First-principles data

AuPt3 (I4/mmm); HSE06 hybrid DFT; computed energy gap 0.00 eV
ordered NaCl0.75Br0.25 (Pm-3m, No. 221); HSE06 hybrid DFT; computed energy gap 6.21 eV
fergusonite lanthanum niobate (C2/c, No. 15); DFT (PBEsol); computed energy gap 3.62 eV; vs lab value: band gap 4.35 eV (monoclinic fergusonite, powder, UV-vis diffuse reflectance)
SbO2At (Cmcm, No. 63), +1% equibiaxial strain in (001); rVV10; computed energy gap 0.00 eV
MgCd2O3 (P-3m1, No. 164); r2SCAN50; computed energy gap 5.19 eV
ZnCuAg4 (C2/m, No. 12); HISS; computed energy gap 0.00 eV
LiFeF6 (R-3), +1.8% shear strain between [0001] and [11-20]; r2SCAN meta-GGA; computed energy gap 2.31 eV
Ti4S3Se3Te2 (P3m1, No. 156); DFT-LDA; computed energy gap 0.00 eV
BeCd4SeTe4 (Imm2); r2SCAN0; computed energy gap 2.56 eV
BaCd2AgZn (I4mm, No. 107); HSE06 hybrid DFT; computed energy gap 0.00 eV
HgCN2 (mercury(II) cyanamide) (R-3m, No. 166), keeping the CdCN2 lattice; PBEsol0; computed energy gap 2.49 eV
YTlSe2 (R-3m); HISS; computed energy gap 1.93 eV
TiSi3C4 (Amm2, No. 38), uniaxial ε_[010] = +2.25%, ε⊥ = 0; HSE06 hybrid DFT; computed energy gap 2.32 eV
Pd5Pb (C2/m, No. 12); HSE06 hybrid DFT; computed energy gap 0.00 eV
Li2Ag2TiS4 (I-42m, No. 121); HSE06 hybrid DFT; computed energy gap 2.46 eV
HfTi3S3Se5 (P3m1, No. 156); HSE06+D3(BJ); computed energy gap 0.00 eV